Formula	Space group	Case	Theory	Remark	Result	measured
InAl2As3	P3m1	neutral As vacancy (site 3 of 6), 36-atom cell	PBEsol	-	computed highest occupied to lowest unoccupied eigenvalue gap 0.000 eV	-
Ca2Ni3CuGa4 intermetallic	#115	-	LDA	-	electronic density of states near the Fermi level (within about 0.4 eV) 0.561 states/eV per atom	-
RhGa4Al intermetallic	#140	-	PBEsol	-	electronic density of states near the Fermi level (within about 0.4 eV) 0.385 states/eV per atom	-
LaPt2Al3 intermetallic	#191	neutral Pt vacancy defect (v_{Pt}), 36-atom supercell	rev-vdW-DF2	-	electronic density of states near the Fermi level (within about 0.4 eV) 0.502 states/eV per atom	-
Ta5Mo2	I4/mmm	(100) surface, 6.4 Å film	PBEsol	-	electronic density of states near the Fermi level (within about 0.2 eV) 0.976 states/eV per atom	-
BiIn3Sb2Te9	#8	freestanding sheet, 1L	r2SCAN+D3(BJ)	-	ΔEf -0.22 eV atom⁻¹	-
RuCo4Ni3	Pmm2	(110) surface, 4.1 Å film	r²SCAN	-	magnetic moment 1.52 Bohr magnetons per atom	-
lead cadmium telluride Pb4CdTe5	#12	(100) facet, 11.6 Å thin film	HSE06	-	surface energy σ 0.34 J m⁻²	-
potassium tantalum oxide KTaO3	#65	-	mBJ	-	computed largest gap near EF 3.597 eV; computed highest occupied to lowest unoccupied eigenvalue gap 3.597 eV	KTaO3 (Pm-3m): band gap 3.5 eV (powder, diffuse reflectance)
scandium gallium fluoride Sc2GaF9	#164	-	r²SCAN	-	computed E_gap 7.22 eV	-
cadmium zinc sulfide Cd4ZnS5	#44	(100) facet, 4.0 Å thin film	PET-OMAD-S (machine-learned potential)	-	surface energy σ 0.36 J m⁻²	-
MgTiCuIn	-	(110) film, about 11 Å thick, with Al for the outermost In	r²SCAN	doubtful	workfunction 3.98 eV	-